Calculated properties

[DSH] Li₃AgI₄ (Pmm2): calculated E_g = 5.55 eV
[HSE06] wolframite-type NiMoO₄ (P2/c), under 20 GPa pressure: calculated E_g = 2.66 eV; vs experimental value: NiMoO4 (P2/c) at ambient pressure: band gap = 1.7 eV (polycrystal, 295 K, optical reflectance edge)
[RS-DDH] rocksalt YN, biaxially strained by -1.5% in the (111) plane: calculated E_g = 0.78 eV; vs experimental value: unstrained YN (Fm-3m): band gap = 1.5 eV
[M06-SX] ZnTe (P6₃/mmc), atoms initially in the NiAs-type arrangement: calculated E_g = 0.00 eV; vs experimental value: ZnTe (F-43m): band gap = 2.26 eV (298 K)
[WC] Cu₂BiScSe₄ (Amm2): calculated E_g = 0.31 eV
[HSE06] AlB₂N₂P (P3m1): calculated E_g = 1.70 eV
[PBEsol] TiSSe (Pc): calculated E_g = 0.98 eV
[PBEsol] SrGaBO₄ (Pnma): calculated E_g = 3.67 eV
[PBEsol] CuCoGe (P-62m): calculated E_g = 0.00 eV
[CAM-B3LYP] tetragonal CaTiO3 (I4/mcm), +1.5% uniaxial strain along [110], other dimensions held: calculated E_g = 6.84 eV; vs experimental value: unstrained CaTiO3 (orthorhombic, Pnma): band gap = 3.6 eV
[HISS] Zr₆CO₂ (P-31m), keeping the Ti₆CO₂ lattice: calculated E_g = 0.00 eV
[PBEsol] Hf₂Re₃Fe (R-3m), keeping the Hf₂Mn₃Fe lattice: calculated E_g = 0.00 eV